DFT results

Q: What does PBEsol+D3(BJ) give for a 2D sheet of Sn3S4Se2?
A: The calculated widest gap near the Fermi level is 1.017 eV and the calculated gap between filled and empty levels is 1.017 eV.

Q: What does hybrid DFT (HSE06) give for an indium-for-gallium substitution (InGa) in wurtzite-derived beta-CuGaO2 (12.5% In) (remark: doubtful: the cell isn't fully relaxed)?
A: The calculated widest gap near the Fermi level is 1.075 eV and the calculated gap between filled and empty levels is 1.075 eV.
In experiments on undoped CuGaO2 (Pna21), the band gap is 1.47 eV (powder, diffuse reflectance absorption edge).

Q: What does HSE12s give for a neutral oxygen vacancy (VO) in Pu2O2S (space group P-3m1, trigonal) (30-atom cell)?
A: The calculated widest gap near the Fermi level is 0.700 eV, the calculated gap between filled and empty levels is 0.000 eV, the net spin moment of the cell is 62 μB and the largest spin moment on one atom is 4.412 μB.

Q: What does DD-RSH-CAM give for the cesium sodium copper sulfide CsNa2CuS2 (space group I4mm, tetragonal)?
A: The calculated widest gap near the Fermi level is 4.340 eV and the calculated gap between filled and empty levels is 4.340 eV.

Task: estimate the DFT-PBEsol result for a neutral oxygen vacancy (VO) (site 5 of 6) in magnesium cadmium zinc oxide MgCdZn4O6 (space group Pm, monoclinic) (24-atom cell).
Answer: calculated widest gap near the Fermi level 1.170 eV and calculated gap between filled and empty levels 1.170 eV

Task: estimate the hybrid DFT (HSE06) result for a silicon-for-gallium substitution (SiGa) in gallium tantalum oxide GaTaO4 (space group Pbcn, orthorhombic) (1 in 8).
Answer: calculated widest gap near the Fermi level 4.597 eV and calculated gap between filled and empty levels 0.000 eV
In the lab, undoped GaTaO4 (P2/c) shows a band gap of 4.61 eV (powder, diffuse reflectance).

Task: estimate the DFT-PBEsol result for Zr substituting for In in AgCd2InSe4 (space group I-42m) (1 in 4).
Answer: calculated widest gap near the Fermi level 0.436 eV and calculated gap between filled and empty levels 0.000 eV

Q: What does DFT-PBEsol give for BaAs2O6 (space group C2/c)?
A: The calculated widest gap near the Fermi level is 3.068 eV and the calculated gap between filled and empty levels is 3.068 eV.